Formula & Symmetry & System & Theory & Remark & Result & measured \\
\hline
ordered AgGaTe1.5Se0.5 & C2, no. 5 & - & r2SCAN+rVV10 & - & incompressibility 52 GPa & - \\
Hf5TiC6 & C2/m, no. 12 & - & DFT-r2SCAN & - & magnetization M 0.00 μ_B/atom & - \\
CdIn2GeAs4 & I-42m & - & r2SCAN+rVV10 & - & shear modulus μ 30 GPa; E-modulus 77 GPa & - \\
L21 ScCu2Ga & - & - & DFT-r2SCAN & - & line resistivity at 8 nm linewidth and 300 K (square cross-section, r2SCAN with any spin-orbit coupling correction) 28.5 μΩ cm; electron transport relaxation time τtr at 300 K (Drude model, r2SCAN, incl. any SOC correction) 10.7 fs; phonon contribution to the electrical resistivity at 77 K (Ziman formula) 3.24 μΩ cm; plasma frequency (r2SCAN, with any SOC correction) 5.10 eV; d ln ρe-ph/dT at T = 300 K (r2SCAN, SOC-corrected where applicable) 0.355 % per K; resistivity anisotropy ρ_max/ρ_min (r2SCAN, with any spin-orbit correction) 1.00 & - \\
CaSc2Te4 & P2/m, no. 10 & - & DFT-HSE06 & - & κph(300 K) along a from HSE06 Boltzmann transport calculations 4.12 W/(m K); b-axis lattice thermal conductivity at 300 K (HSE06, phonon BTE) 4.83 W/(m K); component of the lattice thermal conductivity tensor along c at 300 K (DFT-HSE06, BTE) 2.53 W/(m K); phonon mean free path at 50% cumulative lattice thermal conductivity at 300 K (BTE, HSE06) 24.2 nm; directionally averaged lattice thermal conductivity κL of the isotopically pure crystal at 300 K from the HSE06 phonon BTE 3.77 W/(m K); Γ_4ph/Γ_total of heat-carrying modes (300 K, BTE, HSE06) 7.1 % & - \\
rhombohedral Mn5Al8 & - & - & DFT-r2SCAN & - & incompressibility 87 GPa & - \\
Pt3Au & R-3m & - & DFT-r2SCAN & - & vF (rms) 4.75 10⁵ m/s & - \\
ordered Mg0.5Cd0.5SiP2 & I-4, no. 82 & temperature: 600, carriers: electrons, doping: 19 & DFT-r2SCAN & - & ratio of the maximum n-type power factor along the best axis to the worst-axis power factor at the same carrier concentration (AMSET, 600 K) 1.7; peak n-type ZT at 600 K with an assumed lattice thermal conductivity 0.48; conduction-band deformation potential 2.6 eV; high-frequency dielectric constant used as input to AMSET 8.6; εs (AMSET input) 11.0; effective polar-optical-phonon (POP) energy 46 meV & - \\
AgInSeS & I212121, no. 24 & - & HSE06 with spin-orbit coupling & - & difference between the direct and fundamental band gaps (HSE06+SOC) 0.00 eV; spin–orbit lowering of the HSE06 gap Eg 0.03 eV & - \\
AlGeTe3 & R-3, no. 148 & - & DFT-r2SCAN & - & electronic part of the relative permittivity (εel) 10.56 & - \\
Mn2CrSbO6 & R3, no. 146 & - & DFT-r2SCAN & the magnetic order is undecided & maximum local magnetic moment 4.11 μ_B; volume magnetization μ0M 0.00 T; ferromagnetic stabilization energy relative to the lowest competing magnetic order -48 meV per magnetic atom & Mn2CrSbO6 (P21/c): ordered moment = 4.8 μB (for Mn, 2 K, neutron powder diffraction) \\
tetragonal BiOI & P4/nmm & - & Boltzmann equation in r2SCAN+rVV10 & - & coherence fraction κC/(κP + κC) at 300 K from r2SCAN BTE calculations 4.15 %; lattice thermal conductivity anisotropy ratio κ_max/κ_min at 300 K (BTE, r2SCAN) 6.54; minimum principal component of κph(300 K) from the BTE at the r²SCAN level 0.57 W/(m K); r2SCAN BTE mode-averaged phonon linewidth normalized by frequency at 300 K 4.14 %; r²SCAN+rVV10 κl,avg at T = 300 K 2.67 W/(m K) & - \\